{"compound": "AuLaSi₃Sr", "space_group": "No. 69", "system": "V_Au×, Au-rich", "method": "r²SCAN", "energy of formation [eV]": 1.94}
{"compound": "AlPt₄Zn₃(116)", "space_group": "No. 139", "method": "r²SCAN", "surface energy σ [J/m2]": 1.46}
{"compound": "Zr16GeSi7", "space_group": "I422", "system": "dilute Ge solute", "method": "r²SCAN", "solution energy E_sol of the solute [eV]": -2.41, "dopant solution enthalpy ΔH_sol at the solid solubility limit [eV]": 0.01, "dopant relaxation volume [Å3]": 1.8, "binding energy of the impurity-vacancy pair [eV]": 0.10}
{"compound": "perovskite LaO₃Pd(100)", "method": "r²SCAN", "surface energy σ [J/m2]": 0.87}
{"compound": "Ba₄Nb₁₄O₂₃", "space_group": "No. 65", "method": "r²SCAN", "remark": "−2.43 eV on another face", "ΔE_ads(OH) at the r²SCAN level [eV]": -1.324}
{"compound": "SrGaSiH", "space_group": "P3m1", "method": "an optimally tuned hybrid (PBE-based)", "tuned short-range exact-exchange admixture [%]": 9.9, "⟨r²⟩ − ⟨r⟩² of the Wannier function used for tuning [Å²]": 4.81}
{"compound": "Hf₂Si₄Ti₃", "space_group": "No. 14", "system": "Clᵢ", "method": "r²SCAN", "single-atom chlorine binding energy in the host [eV]": -2.78, "relaxation volume of one Cl interstitial [Å3]": 21.9, "difference in total cell magnetic moment (with minus without one interstitial Cl atom) [μB]": 0.00}
{"compound": "Mn2VSbO6", "space_group": "P1", "method": "r²SCAN+U", "volumetric mass density [g/cm³]": 5.47, "energy relative to competing phases [meV atom⁻¹]": 17}
{"compound": "Na₄NpO₅", "space_group": "No. 87", "method": "r²SCAN+U", "calculated smallest valence-to-conduction band separation at the same k-point [eV]": 2.94}
{"compound": "In₃O₆V", "space_group": "No. 148", "method": "HSE", "calculated smallest valence-to-conduction band separation at the same k-point [eV]": 1.74}
{"compound": "O₄S₃Y₄", "space_group": "No. 38", "method": "an optimally tuned hybrid with spin-orbit coupling", "calculated band-gap energy [eV]": 3.54}
{"compound": "La₄STe₃(011̄8)", "space_group": "No. 166", "method": "r²SCAN", "electron work function [eV]": 2.66}
{"compound": "AlHSiSr(011̄1)", "space_group": "No. 156", "method": "r²SCAN+rVV10", "remark": "may be polar", "surface energy σ [J/m2]": 1.07}
{"compound": "AlGeO₃", "space_group": "No. 162", "method": "HSE06 with spin-orbit coupling where it matters, at 300 K", "hole density-of-states effective mass (HSE06) [m_e]": 0.90}
{"compound": "(CH₇N₄)(C₃H₂O₅N₅)", "space_group": "No. 2", "method": "r²SCAN+rVV10", "formation enthalpy [eV/atom]": -0.26}
{"compound": "Cd₈Hg₃OsSe₁₂", "space_group": "No. 1", "method": "r²SCAN+rVV10", "largest site-resolved magnetic moment [μB]": 0.90, "saturation magnetization [T]": 0.00, "energy gain of the FM state over the most stable alternative spin configuration [meV per magnetic atom]": -19}
{"compound": "Cd₂₄Mg₇PbTe₃₂(110)", "space_group": "No. 42", "method": "r²SCAN", "surface energy σ [J/m2]": 0.78}
{"compound": "Ca₂Cl₅In", "space_group": "No. 63", "method": "r²SCAN+rVV10", "average volume per atom [Å^3/atom]": 28.5}
{"compound": "MgN₂Zr", "space_group": "No. 141", "system": "anion: N", "method": "r²SCAN", "hydrolysis energy (forming NH₃) [eV per H₂O]": -1.71}
{"compound": "BaInNdO₄", "space_group": "No. 14", "system": "V_O×", "method": "r²SCAN", "remark": "4f moments left out", "change in total supercell magnetisation on introducing a vacancy [μB]": 0.00}
{"compound": "AgCs₂S₄V", "space_group": "No. 70", "method": "r²SCAN", "volumetric mass density [g/cm³]": 3.63, "energy relative to competing phases [meV atom⁻¹]": -44, "cohesive energy per atom [eV/atom]": 3.75}
{"compound": "orthorhombic Mo₃O₁₂Sc₂(100)", "method": "the study of adsorption in HSE06+D4 (starting from r²SCAN's structures)", "ΔE_ads(OH) at the HSE06-D4 level [eV]": 2.26}
{"compound": "beta-B₃Si", "method": "HSE", "calculated band-gap energy [eV]": 2.15, "lab value": "band gap = 2.0 eV (diffuse reflectance)"}
{"compound": "Mo9NiSi6", "space_group": "I-42m", "system": "(110) surface, no spin", "method": "r²SCAN", "electron work function [eV]": 4.65}
{"compound": "Ga₂MgN₄Si(112)", "space_group": "No. 121", "method": "GGA-PBEsol", "remark": "may be polar", "surface energy σ [J/m2]": 2.61}
{"compound": "CrIr₂V(212)", "space_group": "No. 123", "method": "r²SCAN", "electron work function [eV]": 4.52}
{"compound": "Ag₄Ge₂HgS₇", "space_group": "No. 9", "system": "V_S×", "method": "r²SCAN", "change in total supercell magnetisation on introducing a vacancy [μB]": 0.00}
{"compound": "corundum-type Mg₄O₉Ta₂(0001)", "method": "HSE06, as a correction to r²SCAN", "EA (HSE06) [eV]": 0.43, "ionization energy of the lowest-energy surface (HSE06) [eV]": 6.47}
{"compound": "Al₂O₆Sr₃(001)", "space_group": "No. 139", "method": "the study of adsorption in HSE06 (starting from r²SCAN's structures)", "energy of adsorption of H₂O from the Heyd–Scuseria–Ernzerhof (HSE06) functional [eV]": -0.67}
{"compound": "CoCuSn₂Zr₂", "space_group": "No. 122", "method": "r²SCAN+rVV10", "bulk modulus [GPa]": 129}
{"compound": "ilmenite NaO₃Sb", "space_group": "No. 148", "method": "HSE", "calculated smallest valence-to-conduction band separation at the same k-point [eV]": 4.93, "lab value": "band gap = 3.6 eV (ilmenite)"}
{"compound": "SSeSi", "space_group": "No. 14", "method": "r²SCAN+D4", "formation enthalpy [eV/atom]": -0.63}